{"formula": "trigonal YLuO₃", "sg": "P3m1", "case": "under uniaxial strain of +2.4% in the [0001] direction", "xc": "GW (G0W0 from PBE)", "remark": "doubtful: the result may have an error that comes from the set-up or the analysis", "calculated energy band gap [eV]": 4.40}
{"formula": "orthorhombic Co₂PtNi", "sg": "Cmmm", "xc": "DFT-PBEsol", "ρ [g/cm3]": 13.10, "mean distance to the closest neighbouring atom [angstrom]": 2.524, "a-axis lattice constant [angstrom]": 5.048, "unit-cell parameter b [angstrom]": 7.231, "unit-cell parameter c [angstrom]": 2.581, "⟨d_NN⟩ (Pt site, 12-fold coordination) [angstrom]": 2.554}
{"formula": "orthorhombic MgTiGeO₅", "sg": "Amm2", "case": "(010) biaxial strain, ε_∥ = +2.4%, ε_⊥ = 0", "xc": "DFT-PBEsol", "E(ε) − E(0) [meV per atom]": 14.23, "average in-plane stress (tensile positive) [GPa]": 8.154}
{"formula": "orthorhombic TiFeO₄", "sg": "C222", "xc": "DFT-PBEsol", "magnetic moment per atom [μB/atom]": 0.00}
{"formula": "orthorhombic CsLuTi₂O₆", "sg": "Amm2", "case": "P = 6 GPa", "xc": "DFT-PBEsol", "directionally averaged hole effective mass (harmonic mean) [m_0]": 1.297}
{"formula": "GaAlN2", "sg": "R3m", "case": "R3m order with 25% unlike pairs", "xc": "SevenNet-0+D3(BJ) (machine-learned potential)", "energy relative to the ordered Pm structure [meV per atom]": 0.413}
{"formula": "orthorhombic CrSBr", "sg": "Pmmn", "case": "P = 6 GPa", "xc": "rev-vdW-DF2", "magnetic moment per atom [μB/atom]": 1.00, "measured": "CrSBr (orthorhombic layered van der Waals, Pmmn) at ambient pressure: saturation moment per atom = 0.9167 μB (single crystal, in a saturating field, magnetization)"}
{"formula": "Ti₃S₂Se₄", "case": "2D sheet", "xc": "DFT (LDA)", "E_vac − E_F [eV]": 5.64}
{"formula": "CaF2-type NiSi₂", "xc": "DFT (LDA)", "remark": "without LO-TO splitting", "highest-frequency Γ mode without LO–TO splitting [1/cm]": 343}
{"formula": "rhombohedral In₃Al₂P₅", "sg": "R3m", "xc": "GFN1-xTB (tight binding)", "shear modulus (VRH average) [GPa]": 28.11, "Hill Young's modulus E_H [GPa]": 74.10, "single-crystal elastic constant C11 [GPa]": 109.6, "single-crystal elastic constant C12 [GPa]": 50.02, "single-crystal elastic constant C13 [GPa]": 43.25, "single-crystal elastic constant C33 [GPa]": 118.3}
{"formula": "orthorhombic Rb₂Ni₃S₄", "sg": "Fmmm", "xc": "DFT-PBEsol", "atomic volume [Å^3/atom]": 21.6}
{"formula": "CdAg4Sb2", "sg": "R-3m", "xc": "vdW-DF-C09", "density of states within about 0.2 eV of the Fermi energy [states/eV per atom]": 0.331}
{"formula": "YSc3InN5", "sg": "Cm", "case": "-0.5% biaxial strain in the (010) plane", "xc": "PET-OMAD-S (machine-learned potential)", "E(ε) − E(0) [meV per atom]": 0.771, "average in-plane stress (tensile positive) [GPa]": -2.040}
{"formula": "Ca2FeMoO6", "sg": "P21/c", "case": "+3% biaxial strain in the (010) plane, other dimensions held", "xc": "SCAN", "remark": "doubtful", "calculated lowest direct bandgap [eV]": 0.895}
{"formula": "monoclinic CuGaSiO₄", "sg": "C2/m", "xc": "DFT-HSE06", "calculated energy band gap [eV]": 1.51}
{"formula": "monoclinic HfSSe", "sg": "P2₁/m", "case": "+1.6% axial strain along [001] at fixed cross-section", "xc": "r2SCAN+rVV10", "lowest Γ-point phonon frequency excluding acoustic modes (imaginary reported as negative) [1/cm]": 57.41}
{"formula": "rock salt LaSb", "case": "-2% equibiaxial strain in (001)", "xc": "DFT-PBE", "atomic volume [Å^3/atom]": 33.8, "measured": "unstrained LaSb (Fm-3m): volume = 34.17 Å³/atom (diffraction)"}
{"formula": "rhombohedral AlGaZnO₄", "sg": "R3m", "case": "under uniaxial strain of +3% in the [11-20] direction", "xc": "PET-OMat-S (machine-learned potential)", "atomic volume [Å^3/atom]": 10.8}
{"formula": "GaSe", "case": "2D sheet", "xc": "DFT-PBEsol", "a-axis lattice constant [angstrom]": 3.752, "mean distance to the closest neighbouring atom [angstrom]": 2.455, "thickness excluding van der Waals radii [angstrom]": 4.810, "minimum first-shell distance around Ga [angstrom]": 2.442, "maximum distance from Ga to its first-shell neighbors [angstrom]": 2.469}
{"formula": "Ga4TeSe2S", "sg": "P3m1", "xc": "PBE+D3(BJ)", "atomic volume [Å^3/atom]": 24.9}
{"formula": "Si2N2O", "sg": "Cmc21", "xc": "RPBE", "atomic volume [Å^3/atom]": 12.4, "measured": "volume = 11.81 Å³/atom (diffraction)"}
{"formula": "orthorhombic CsCu₂Br₃", "sg": "Cmcm", "case": "under uniaxial strain of +0.5% in the [010] direction", "xc": "GLLB-SC", "directionally averaged hole effective mass (harmonic mean) [m_0]": 1.621}
{"formula": "WMoSe₄", "case": "2D sheet, uniaxial strain of +0.75% in the sheet plane, transverse to the shortest primitive vector", "xc": "PET-MAD-S 1.6 (machine-learned potential)", "E(ε) − E(0) [meV per atom]": 0.572, "in-plane uniaxial stress (+ tensile, − compressive) [N/m]": 0.777}
{"formula": "tetragonal HgGa₂Te₄", "sg": "I-4", "xc": "GLLB-SC", "calculated lowest direct bandgap [eV]": 1.194}
{"formula": "Tl₂Ga₂SSe₃", "case": "2D sheet", "xc": "PBE+D3(BJ)", "remark": "doubtful: it includes the strain energy of another functional's geometry", "formation energy from the elements [eV atom⁻¹]": -0.26}
{"formula": "trigonal CdMgTe₂", "sg": "P3m1", "xc": "MACE-MPA-0 (machine-learned potential)", "formation energy from the elements [eV atom⁻¹]": -0.70}
{"formula": "ZrNb3C2N2", "sg": "P-3m1", "case": "P-3m1 order with 25% unlike pairs", "xc": "DFT-PBEsol", "atomic volume [Å^3/atom]": 11.0}
{"formula": "tetragonal Ga₃As₂Bi", "sg": "I-4m2", "case": "in the unit cell of Ga₃As₂Sb", "xc": "PET-OMAD-S+D3(BJ) (machine-learned potential)", "single-crystal elastic constant C44 [GPa]": 37.27, "Voigt-Reuss-Hill Poisson ratio ν_VRH": 0.327, "v_L (polycrystal) [km s⁻¹]": 4.005, "S-wave velocity of the polycrystalline material [km s⁻¹]": 2.031, "Debye temperature from elastic constants [K]": 235.7}
{"formula": "hexagonal Sr₃FeN₃", "sg": "P6₃/m", "case": "in the unit cell of Ba₃FeN₃", "xc": "DFT-PBE", "largest local magnetic moment (spin contribution) [μ_B]": 1.502}
{"formula": "rock salt HfC", "sg": "Fm-3m", "case": "(001) biaxial strain, ε_∥ = -3%, ε_⊥ = 0", "xc": "DFT-PBEsol", "density of states within about 0.2 eV of the Fermi energy [states/eV per atom]": 0.143, "E(ε) − E(0) [meV per atom]": 49.35, "average in-plane stress (tensile positive) [GPa]": -23.35}
{"formula": "SnGeSi2O8", "sg": "Cmm2", "case": "-2% uniaxial strain along [100]", "xc": "SevenNet-l3i5+D3(BJ) (machine-learned potential)", "E(ε) − E(0) [meV per atom]": 5.088, "σ (uniaxial, tension positive) [GPa]": -8.851}
{"formula": "B2 CsCl", "case": "+1.5% equibiaxial strain in (110)", "xc": "DFT-PBE", "E(ε) − E(0) [meV per atom]": 1.024, "average in-plane stress (tensile positive) [GPa]": 0.348}